Computed values

Within PBE+U, MgCu2SnTe4 (space group I-4) is found to have a theoretical Eg of 0.16 eV.

SnIn2 (space group Fm-3m) was studied in optB86b-vdW, where its theoretical Eg equals 0.00 eV.

AlBiS3 (space group R3c) was studied in HSE, where its theoretical Eg equals 2.07 eV.

Within rVV10, PtSeTe (space group P3m1) is found to have a theoretical Eg of 0.00 eV.

Within revPBE+D3(BJ), TlBi (space group Pm-3m) (at 1 GPa) is found to have a theoretical Eg of 0.00 eV.

Within HSE06@PBE, vaterite CaCO3 (Ama2 model) (at 2.5 GPa) is found to have a theoretical Eg of 6.66 eV.

W2Mo (space group Cmme) (+1.2% biaxial strain in the (001) plane) was studied in GGA-PBEsol, where its theoretical Eg equals 0.00 eV.

WMoS4 (space group P-6m2) was studied in GW (G0W0@LDA), where its theoretical Eg equals 1.36 eV. Experiment gives WMoS4 (alloy, P63/mmc) a band gap of 1.4 eV (photoluminescence at ambient conditions).

A freestanding sheet of Sn2SeS3 (+1.5% biaxial strain in its plane) was studied in HSE06@PBE, where its theoretical Eg equals 1.98 eV.

Al2GaInSe6 (space group Pm) was studied in PBE0@PBE, where its theoretical Eg equals 2.44 eV.

TiSiC2 (space group P63mc) (+3% biaxial strain in the (0001) plane) was studied in GGA-PBE, where its theoretical Eg equals 1.29 eV.

TaMnCoAl (space group F-43m) (+1.5% uniaxial strain along [110]) was studied in GGA-PBE (remark: doubtful: the gap is so narrow that the bands may be crossed or inverted), where its theoretical Eg equals 0.08 eV.